Calculated properties

## beryllium telluride [F4̄3m, no. 216]
r2SCAN+D3 results
elastic constant C33: 104 GPa
elastic constant C44: 54.1 GPa
elastic constant C66: 54.1 GPa

## AlB2-type MgB2 [P6/mmm]
optB88-vdW results
elastic constant C33: 268 GPa
elastic constant C44: 68.7 GPa
elastic constant C66: 184 GPa

## alpha-titanium silicon carbide
DFT (LDA) results
elastic constant C33: 386 GPa
elastic constant C44: 171 GPa
elastic constant C66: 151 GPa

## matlockite-type lead fluorobromide
PBE0 results
elastic constant C33: 18.7 GPa
elastic constant C44: 16.3 GPa
elastic constant C66: 27.3 GPa

## zinc-blende cadmium selenide [F4̄3m, no. 216]
PBE+D3 results
elastic constant C33: 60.2 GPa
elastic constant C44: 20.7 GPa
elastic constant C66: 20.7 GPa

## CuAl2-type NiZr₂
vdW-DF2 results
elastic constant C33: 138 GPa
elastic constant C44: 18.6 GPa
elastic constant C66: 5.5 GPa
observed: C33 = 144.8 GPa (single crystal, 293 K), C44 = 23.99 GPa (single crystal, 293 K), C66 = 9.66 GPa (single crystal, 293 K)

## cubic Laves phase Cr₂Nb
vdW-DF3-opt2 results
elastic constant C33: 309 GPa
elastic constant C44: 64.8 GPa
elastic constant C66: 64.8 GPa

## scheelite zirconium germanate
r2SCANh results
elastic constant C33: 332 GPa
elastic constant C44: 83.4 GPa
elastic constant C66: 113 GPa

## chalcopyrite copper aluminum disulfide [I4̄2d, no. 122]
OFR2 results
elastic constant C33: 123 GPa
elastic constant C44: 49.2 GPa
elastic constant C66: 49.0 GPa

## rutile titanium dioxide
r2SCAN+rVV10 results
elastic constant C33: 522 GPa
elastic constant C44: 129 GPa
elastic constant C66: 242 GPa
observed: C33 = 484 GPa (single crystal, 300 K), C44 = 124.43 GPa (rutile, single crystal, 298 K), C66 = 194 GPa (rutile, single crystal, 293 K)

## B1 lithium hydride
DFT-r2SCAN results
elastic constant C33: 83.3 GPa
elastic constant C44: 51.6 GPa
elastic constant C66: 51.6 GPa
observed: C44 = 42.4 GPa (single crystal, ultrasonic sound velocity)

## bismuthinite (bismuth(III) sulfide) [Pnma, no. 62]
optB86b-vdW results
elastic constant C33: 68.8 GPa
elastic constant C44: 32.9 GPa
elastic constant C66: 9.6 GPa

## Cs₂W₃O₁₂Te [P6₃, no. 173]
PBE0 results
elastic constant C33: 41.7 GPa
elastic constant C44: 15.0 GPa
elastic constant C66: 42.7 GPa

## hcp zinc
vdW-DF-cx results
elastic constant C33: 70.0 GPa
elastic constant C44: 36.7 GPa
elastic constant C66: 72.6 GPa
observed: C33 = 63.5 GPa (single crystal, 300 K), C44 = 40 GPa (single crystal), C66 = 67 GPa (hcp, single crystal, from (c11-c12)/2)

## nickel orthosilicate [Fd3̄m, no. 227]
rev-vdW-DF2 results
elastic constant C33: 339 GPa
elastic constant C44: 85.0 GPa
elastic constant C66: 85.0 GPa
observed: C44 = 106 GPa (spinel, single crystal, 298 K)

## cubic BTO
optB88-vdW results
elastic constant C33: 301 GPa
elastic constant C44: 125 GPa
elastic constant C66: 125 GPa
observed: C44 = 119 GPa (cubic)

## Mn3Sn [P63/mmc]
optB88-vdW results
elastic constant C33: 218 GPa
elastic constant C44: 31.0 GPa
elastic constant C66: 61.5 GPa
observed: C33 = 165.3 GPa (hexagonal kagome, antiferromagnetic, single crystal, 300 K, resonant ultrasound spectroscopy), C44 = 52 GPa (hexagonal kagome, antiferromagnetic, single crystal, 300 K, resonant ultrasound spectroscopy), C66 = 50.8 GPa (hexagonal kagome, antiferromagnetic, single crystal, 300 K, resonant ultrasound spectroscopy)

## dolomite (calcium magnesium carbonate)
MS2 results
elastic constant C33: 113 GPa
elastic constant C44: 41.4 GPa
elastic constant C66: 70.4 GPa
observed: C33 = 113 GPa (dolomite, 298 K), C44 = 39.8 GPa (ultrasonic)

## beta-iron monoboride
AM05 results
elastic constant C33: 560 GPa
elastic constant C44: 222 GPa
elastic constant C66: 225 GPa

## MnB4 [P21/c]
r2SCAN0 results
elastic constant C33: 563 GPa
elastic constant C44: 268 GPa
elastic constant C66: 281 GPa

## Fe₄PrP₁₂ [Im3̄, no. 204]
vdW-DF-cx results
elastic constant C33: 346 GPa
elastic constant C44: 117 GPa
elastic constant C66: 117 GPa

## scheelite-type LLF
r2SCAN+rVV10 results
elastic constant C33: 189 GPa
elastic constant C44: 43.2 GPa
elastic constant C66: 21.0 GPa

## potassium niobate [Pm3̄m, no. 221]
DFT-PBEsol results
elastic constant C33: 418 GPa
elastic constant C44: 94.2 GPa
elastic constant C66: 94.2 GPa
observed: C44 = 90 GPa (cubic perovskite)

## delafossite palladium cobaltate [R3̄m, no. 166]
r2SCAN+D4 results
elastic constant C33: 610 GPa
elastic constant C44: 60.1 GPa
elastic constant C66: 111 GPa

## Be [P63/mmc]
rVV10 results
elastic constant C33: 398 GPa
elastic constant C44: 167 GPa
elastic constant C66: 146 GPa
observed: C33 = 342 GPa (single crystal), C44 = 162.5 GPa (hcp, single crystal), C66 = 132.8 GPa (hexagonal, single crystal, 298 K)

## bismuth copper oxyselenide [P4/nmm, no. 129]
LAK results
elastic constant C33: 89.9 GPa
elastic constant C44: 13.2 GPa
elastic constant C66: 36.9 GPa

## hcp Cd [P63/mmc]
DFT-PBE results
elastic constant C33: 40.4 GPa
elastic constant C44: 11.2 GPa
elastic constant C66: 18.2 GPa
observed: C33 = 51.3 GPa (hcp, single crystal), C44 = 18.5 GPa (hexagonal, single crystal, 293 K, ultrasonic), C66 = 38 GPa (single crystal)

## carbon [Fd3̄m, no. 227]
BLYP results
elastic constant C33: 1024 GPa
elastic constant C44: 529 GPa
elastic constant C66: 529 GPa
observed: C44 = 576 GPa (cubic, single crystal)

## Cu₂Y [Imma, no. 74]
rVV10 results
elastic constant C33: 121 GPa
elastic constant C44: 18.0 GPa
elastic constant C66: 18.0 GPa

## rutile magnesium fluoride [P4₂/mnm, no. 136]
rVV10 results
elastic constant C33: 197 GPa
elastic constant C44: 52.1 GPa
elastic constant C66: 94.0 GPa
observed: C33 = 201 GPa (single crystal), C44 = 55.2 GPa (single crystal, 298 K, ultrasonic pulse), C66 = 95.5 GPa (tetragonal, single crystal, 298 K)

## zinc-blende InP [F-43m]
DFT (LDA) results
elastic constant C33: 100 GPa
elastic constant C44: 45.4 GPa
elastic constant C66: 45.4 GPa
observed: C44 = 45.6 GPa (zincblende, 300 K)

## wurtzite copper hydride
vdW-DF3-opt2 results
elastic constant C33: 154 GPa
elastic constant C44: 33.3 GPa
elastic constant C66: 32.4 GPa